DFT results

Crystal	Space group	Case	Functional	Remark	Result	lab value
pristine ($\bar{1}$11) facet of m-HfO$_{2}$	-	one impact of a neutral 25 eV Ne atom, incident along the normal, aimed at a point 0.1 Å from the highest Hf atom, on a line that passes 1.69 Å from O at the top and 0.10 Å from Hf 0.9 Å below the top, slab at 0 K, at the moment of the greatest force on the projectile	DFT (r2SCAN)	not checked against measurements; one trajectory, not a mean	potential energy (relative to the slab at rest and the projectile far away) 22.28 eV	-
gas-phase dissociation AlHEt → AlH + C2H5	-	-	PBE0-D3(BJ)//ωB97X-D3(BJ)	not checked against measurements	bond dissociation energy at 0 K 1.80 eV	-
a-InGaZnO (In:Ga:Zn = 5:1:6)	-	nearest metal to an H on metal at an O vacancy holding one H (charge -1; with two electrons trapped on metals)	DFT (r2SCAN)	such values missed their lab check; a learned potential made the glass; most sites may ionize in a larger cell; some sites include a lasting rearrangement of the glass; most sites are probably less stable than at charge +1	size of the quadrupole coupling C_Q of ⁶⁷Zn (mean over 4 sites where that is Zn) 18.8 MHz; size of the quadrupole coupling C_Q of ⁶⁷Zn (lowest of 4 sites where that is Zn) 12.0 MHz; size of the quadrupole coupling C_Q of ⁶⁷Zn (highest of 4 sites where that is Zn) 24.1 MHz; scatter (1σ) of the size of the quadrupole coupling C_Q of ⁶⁷Zn (over 4 sites where that is Zn) 5.0 MHz	-
C (carbon)	Fd$\bar{3}$m	interstitial Ni, zero net charge	r2SCAN + T-matrix and Boltzmann transport	this method missed its lab check; rough, as it's largely extrapolated to long waves	lattice thermal conductivity at 300 K (1e21 defects/cm³) 72.5 W/(m K)	-
interstitial O in amorphous In-Ga-Zn oxide (In:Ga:Zn = 2:1:1)	-	at a site where it rests at charge 0 as a peroxide ion, with O bonded to Zn at 2.09 Å, Zn at 2.13 Å, In at 2.36 Å, and O bonded to Ga at 1.95 Å, Zn at 2.08 Å, In at 2.36 Å, Fermi level at the conduction band minimum, against ½O2	DFT (r2SCAN)	a learned potential made the glass; not checked against measurements, and a related check on crystals missed; one site in one model; includes a lasting rearrangement of the glass	formation energy (charge -2) -0.76 eV	-
amorphous indium-gallium oxide (2:1 In:Ga)	-	Ga atom (bonded to 5 O; 3.77 Å from the defect) at interstitial H (charge -1; as H on metal; nearest metals Ga at 1.8 Å, In at 1.8 Å, In at 2.9 Å, Ga at 3.0 Å and Ga at 3.3 Å)	DFT (r2SCAN)	not checked against measurements; a learned potential made the glass; usually not the lowest form at this charge; without the cell's charged background, about 0.2 eV higher per unit of positive charge; with the core hole its sign may differ	initial-state Ga 1s binding-energy shift (relative to its element's mean in the defect-free film) -0.12 eV; initial-state Ga 1s binding-energy shift (relative to the same atom without the defect) 0.03 eV	-
CsCl-type rhodium aluminide	-	-	optB88-vdW//rev-vdW-DF2	-	energy of formation -1.07 eV/atom	formation enthalpy = -212.7 kJ/mol (powder, direct synthesis calorimetry)
hexagonal nickel nitride	-	-	RPBE//rev-vdW-DF2	not checked against measurements	harmonic free energy of formation at 200 °C (from solid Ni and N2 gas at 1 bar) 0.226 eV/atom; harmonic free energy of formation at 300 °C (from solid Ni and N2 gas at 1 bar) 0.246 eV/atom; harmonic free energy of formation at 400 °C (from solid Ni and N2 gas at 1 bar) 0.266 eV/atom	-
amorphous SiO2 with 4.1 Si-CH3 per nm²	-	etch step (*O)3Si(CH3) + HF(g) + H2O(g) → (*O)3SiF + CH4(g) + H2O(g) (HF replacing CH3, with H2O as the proton's relay), at the Si that starts bonded to O at 1.61, O at 1.64, O at 1.66 and C at 1.84 Å, whose 1.84 Å bond breaks, 1.45 nm² cell	HSE06-D3(BJ)//r2SCAN+rVV10 with a ωB97M-V cluster correction	r2SCAN+rVV10 missed its lab check on barriers; a lower path may exist; may include the release of crowding strain; one patch of a glass that a learned potential made; one site of one small amorphous model	activation barrier (from the adsorbed state) 2.56 eV; transition-state energy (relative to the separated reactants) 1.67 eV; reverse barrier (from the adsorbed products) 3.78 eV	-
Σ83 (119)[1-10] symmetric tilt grain boundary in rock-salt MgO	-	-	DFT (r2SCAN)	from thin grains and few k-points, so it can be tenths of an eV off; the two grains' band edges are offset, which narrows the gap	computed band gap 2.85 eV	-
amorphous silicon oxycarbide with 9% C and no H (modelled as Si42C10O64)	-	one HF molecule, at one cell's bottleneck, in a ring of 8 Si, 2 C and 6 O atoms, centred 1.92 Å from the nearest atom of the undisturbed glass, closest contact H to O 1.54 Å, at the transition state	r2SCAN+rVV10	the glass is a bond-switching model; for the intact gas, which may also react with the glass	harmonic wavenumber of the guest with the glass held still (highest mode) 3190 cm-1; harmonic wavenumber of the guest with the glass held still (2nd highest mode) 860 cm-1; harmonic wavenumber of the guest with the glass held still (3rd highest mode) 690 cm-1; harmonic wavenumber of the guest with the glass held still (4th highest mode) 450 cm-1; harmonic wavenumber of the guest with the glass held still (5th highest mode) 360 cm-1	-
B2 PdAl	-	-	RPBE + Boltzmann transport with electron-phonon scattering	the same calculation in r2SCAN missed its lab check	phonon-limited resistivity at 295 K 8.38 μΩ cm; electron mean free path at 295 K, as ρλ over the phonon-limited resistivity 9.88 nm	-